Computed values

DFT (r2SCAN) gives AgPd7O12 (P2/m, monoclinic) (remark: the magnetic order is undecided) a net magnetic moment of 0.01 μB/atom.
DFT (r2SCAN) predicts that Pd2CuHg2 (Cmmm) has a formation energy of -0.12 eV/atom.
DFT (r2SCAN) predicts that K2Ni9B6 (R-3c) has a formation energy of -0.14 eV/atom.
r2SCAN+rVV10 predicts that MgTe (Pa-3) has a volume of 30.7 Å³/atom. In the lab, MgTe (P63mc) shows a volume of 32.42 Å³/atom (diffraction).
r2SCAN, against HSE06's band edges predicts that a H_i center in sodalite-type LaB3C3 has a formation energy of interstitial H⁺ at the valence-band top of 2.38 eV.
DFT (r2SCAN) gives Mn3B4 (Immm, orthorhombic) a shear modulus of 183 GPa and a Young's modulus of 439 GPa.
r2SCAN+U+rVV10 gives Na2Co5O10 (P-1, triclinic) a volume of 10.9 Å³/atom.
hybrid DFT (HSE06) predicts that SrCdB2O5 (P2_1/c, monoclinic) has a calculated least direct gap of 4.90 eV.
hybrid DFT (HSE06) gives Ti13W2O32 (C2, monoclinic) a calculated band gap with spin-orbit coupling of 3.93 eV.
DFT (r2SCAN) gives MgAs (Pbca, orthorhombic) a shear modulus of 27 GPa and a Young's modulus of 70 GPa.
DFT (r2SCAN) gives the HfNi4Si2(2 0 1) surface (P4_2/mnm, tetragonal) (no spin) a work function of 4.58 eV.
DFT (r2SCAN) predicts that a He_i center in MgHf4Nb6Sn4C8 (R-3m, rhombohedral) has a binding energy of one added He atom of -1.52 eV, a volume that one added He atom takes up of 4.0 Å³ and a change of the cell's net moment with one He atom added of 0.00 μB.